We ran WC on In$_2$PSb [No. 156] and found that its E$_{form}$ is -0.07 eV atom⁻¹. We ran DFT (r2SCAN) on the yttrium scandium indium nitride YScInN$_3$ [No. 44] and found that its E$_{form}$ is -1.35 eV atom⁻¹. When GaB$_5$N$_3$As$_3$ [No. 8] is calculated with DFT-PBEsol, the E$_{form}$ is -0.09 eV atom⁻¹. We ran DFT-PBEsol on cobalt aluminide (CoAl) [No. 166] and found that its E$_{form}$ is -0.24 eV atom⁻¹. Experiment gives CoAl (Pm-3m) a formation enthalpy of -110 kJ/mol. When platinum monogermanide (PtGe) [No. 119] is calculated with DFT-PBEsol, the E$_{form}$ is -0.09 eV atom⁻¹. When PtGe (Pnma) is measured, the formation enthalpy is -91 kJ/mol (by direct synthesis calorimetry). We ran MACE-MPA-0 (machine-learned potential) on AuAg$_7$InGa intermetallic [No. 6] and found that its E$_{form}$ is -0.01 eV atom⁻¹. We ran SevenNet-l3i5+D3(BJ) (machine-learned potential) on the copper indium aluminum oxide Cu$_2$InAlO$_4$ [No. 10] and found that its E$_{form}$ is -1.56 eV atom⁻¹. When the cesium potassium chloride CsKCl$_2$ [No. 63] is calculated with DFT (LDA) (remark: doubtful: it includes the strain energy of another functional's geometry), the E$_{form}$ is -2.12 eV atom⁻¹. We ran DFT-PBE on Sc$_4$BN$_5$ [No. 12] and found that its E$_{form}$ is -1.12 eV atom⁻¹. When NaH$_2$AlCO$_5$ [No. 74] is calculated with PBE+D3(BJ), the E$_{form}$ is -1.85 eV atom⁻¹. Experiment gives it a formation enthalpy of -1964 kJ/mol, or -2.0355 eV/atom (dawsonite, 298.15 K). We ran PET-OMat-S (machine-learned potential) on Ni$_6$Ir$_2$GeSi$_3$ [No. 6] and found that its E$_{form}$ is -0.47 eV atom⁻¹. When ReWS$_3$Te [No. 156] is calculated with MACE-MPA-0 (machine-learned potential) (remark: doubtful: it includes the strain energy of another functional's geometry), the E$_{form}$ is -0.32 eV atom⁻¹. When AgCuSn intermetallic [No. 107] is calculated with DFT-PBEsol, the E$_{form}$ is 0.07 eV atom⁻¹. We ran PBE+U on the sodium barium vanadium oxide NaBa$_3$VO$_6$ [No. 167] and found that its E$_{form}$ is -2.77 eV atom⁻¹. When the cobalt platinum nickel silicide CoPtNi$_2$Si$_4$ [No. 11] is calculated with SevenNet-0 (machine-learned potential), the E$_{form}$ is -0.57 eV atom⁻¹. When In$_5$B$_2$N$_7$ [No. 160] is calculated with DFT-PBEsol, the E$_{form}$ is 0.11 eV atom⁻¹. When the lanthanum titanium bismuth oxide LaTi$_2$BiO$_6$ [No. 8] is calculated with DFT (r2SCAN) (remark: doubtful: it includes the strain energy of another functional's geometry), the E$_{form}$ is -2.88 eV atom⁻¹. When ZrSi$_5$C$_6$ [No. 156] is calculated with optB88-vdW (remark: doubtful: it includes the strain energy of another functional's geometry), the E$_{form}$ is -0.21 eV atom⁻¹. When delta-molybdenum monocarbide is calculated with SevenNet-0 (machine-learned potential), the E$_{form}$ is 0.03 eV atom⁻¹. In the lab, MoC (phase not stated) shows a formation enthalpy of -2 kcal/mol (298 K). When SnSi4CGe4 [R3m] is calculated with MS2, the E$_{form}$ is 0.34 eV atom⁻¹. We ran DFT-PBE on Zr$_2$GeSiO$_8$ [No. 47] and found that its E$_{form}$ is -2.50 eV atom⁻¹. We ran DFT (LDA) on Mo$_4$STe$_7$ [No. 6] and found that its E$_{form}$ is -0.30 eV atom⁻¹. When the mercury zinc telluride HgZnTe$_2$ [No. 166] is calculated with DFT-PBE (remark: doubtful: it includes the strain energy of another functional's geometry), the E$_{form}$ is -0.10 eV atom⁻¹. When MnNi$_2$Cu intermetallic [No. 65] is calculated with MACE-MPA-0 (machine-learned potential) (remark: not the ground state), the E$_{form}$ is -0.02 eV atom⁻¹. When the sodium lanthanum tin oxide NaLaSn$_2$O$_6$ [No. 123] is calculated with DFT (r2SCAN), the E$_{form}$ is -2.32 eV atom⁻¹. When the molybdenum chromium boride MoCrB$_8$ [No. 12] is calculated with AM05 (remark: doubtful: it includes the strain energy of another functional's geometry), the E$_{form}$ is -0.26 eV atom⁻¹. We ran LAK on the tantalum niobium phosphide TaNbP$_2$ [No. 25] (remark: doubtful: it includes the strain energy of another functional's geometry) and found that its E$_{form}$ is -0.99 eV atom⁻¹. We ran PBE+U on Ag3CoF6 [R-3] and found that its E$_{form}$ is -1.62 eV atom⁻¹. We ran PW91 on beta-Si3N4 [P63/m] and found that its E$_{form}$ is -1.22 eV atom⁻¹. Experiment gives Si3N4 (P63/m) a formation enthalpy of -828 kJ/mol (powder, 298.15 K, fluorine combustion calorimetry). When the tantalum tungsten silicide Ta$_2$WSi$_6$ [No. 21] is calculated with DFT-PBE, the E$_{form}$ is -0.41 eV atom⁻¹. When ZrNF [F-43m] is calculated with DFT-PBE, the E$_{form}$ is -2.31 eV atom⁻¹. When the hafnium ruthenium nickel silicide HfRuNiSi$_2$ [No. 119] is calculated with DFT-PBE (remark: doubtful: it includes the strain energy of another functional's geometry), the E$_{form}$ is -0.71 eV atom⁻¹.